formula & symmetry & system & method & remark & result & lab value \\
\hline
MgHg2Zn2S5 & No. 160 & - & mBJ & - & electron effective mass m* 0.25 m_e & - \\
CuHg2GaSe4 & No. 121 & - & PET-OMAD-S (machine-learned potential) & without LO-TO splitting & maximum zone-center phonon frequency (no LO-TO splitting) 223 cm^-1 & - \\
Co4Si3Ge5 & No. 215 & - & r2SCAN & - & volume per atom 13.8 Å³/atom & - \\
Co4PdPt3 & I4/mmm & - & r2SCAN+rVV10 & - & volume per atom 13.2 Å³/atom & - \\
cuprite (dicopper oxide) & - & +1.5% [111] uniaxial strain & PET-OMAD-S (machine-learned potential) & - & volume per atom 12.5 Å³/atom & unstrained Cu2O (Pn-3m): volume = 12.96 Å³/atom (diffraction) \\
Fe3PbGe2 & No. 187 & at the lattice parameters of Fe3Sn2Pb & MACE-MPA-0 (machine-learned potential) & without LO-TO splitting & maximum zone-center phonon frequency (no LO-TO splitting) 187 cm^-1 & - \\
Sr3Y2O6 & I4/mmm & - & HSE06 & - & calculated band gap Eg 4.08 eV & - \\
SnSiO4 & No. 30 & - & r2SCAN+D3(BJ)-ATM & - & volume per atom 9.7 Å³/atom & - \\
BaNiSn3 & No. 107 & ε_biax = -1% in the (001) plane & r2SCAN & - & length of lattice vector a 4.782 angstrom; lattice constant c 11.06 angstrom; D_calc 7.251 g/cm³; average nearest-neighbour interatomic distance 2.757 angstrom; minimum distance from Ni to its nearest neighbors 2.552 angstrom; distance from nickel to the furthest atom in its first coordination sphere 2.600 angstrom & unstrained BaNiSn3 (I4mm): a = 4.82 Å (single crystal, single-crystal X-ray diffraction) \\
YSi2TaO8 & No. 119 & - & MS0 & - & volume per atom 11.0 Å³/atom & - \\
NbMoGe2 & No. 44 & - & r2SCAN-L & - & formation enthalpy -0.07 eV/atom & - \\
CdHgZn5S7 & R3m & - & r2SCAN & - & directionally averaged hole effective mass (harmonic mean) 0.566 m_e & - \\
Lu2BiPO8 & No. 5 & - & HISS & - & calculated band gap Eg 4.06 eV & - \\
Cd2Ge2AsP3 & No. 5 & - & PET-MAD-S 1.6 (machine-learned potential) & - & volume per atom 23.1 Å³/atom & - \\
CoPtSi4 & No. 166 & - & HSE06 & - & density of states N(E) averaged over approximately EF ± 0.2 eV 0.152 states/eV per atom; VRH shear modulus G 54.33 GPa; Hill-averaged Young's modulus 148.4 GPa; elastic constant C11 261.8 GPa; elastic constant C12 130.7 GPa; elastic constant C13 153.6 GPa & - \\
MnCo3 & No. 221 & - & LDA & - & volume per atom 9.8 Å³/atom & - \\
InGa3Sb4 & No. 25 & - & r2SCAN & without LO-TO splitting & maximum zone-center phonon frequency (no LO-TO splitting) 219 cm^-1 & - \\
CdAl4As4Te & No. 160 & at the lattice parameters of CdAl4P4Te & r2SCAN & - & calculated lowest direct bandgap 1.662 eV & - \\
Cd2Zn3O5 & Cm & -1.2% uniaxial strain along [100] & r2SCAN & - & calculated lowest direct bandgap 0.481 eV & Cd0.4Zn0.6O (alloy, wurtzite, P63mc): optical gap = 2.95 eV (direct, electrodeposited polycrystalline film, optical transmission) \\
Zr2Co2Au & No. 71 & - & AM05 & - & net magnetization 0.09 μB/atom & - \\
MgPb2Ge2S5 & No. 160 & at the lattice parameters of MgPb2Sn2S5 & PET-OMat-S (machine-learned potential) & without LO-TO splitting & maximum zone-center phonon frequency (no LO-TO splitting) 278 cm^-1 & - \\
AlGaV2O8 & Cm & - & MACE-MPA-0 (machine-learned potential) & - & VRH shear modulus G 57.11 GPa; Hill-averaged Young's modulus 149.9 GPa; maximum phonon frequency at Γ (simulation cell) 905.3 cm^-1; AlVO4–GaVO4 mixing energy (C2/m endmembers as reference) 4.972 meV per atom; ν (Hill average) 0.313; polycrystalline longitudinal elastic wave velocity vl 7.314 km/s & - \\
RbAuH2I4 & No. 23 & - & r2SCAN+D4 & - & lowest zone-center optical phonon frequency (negative if imaginary) -38.47 cm^-1; average ε∞ 4.287; direction-averaged n(0) 2.071 & - \\
zinc(II) selenide (ZnSe) & - & - & TPSSh & - & calculated lowest direct bandgap 2.183 eV & band gap = 2.67 eV (cubic, 300 K) \\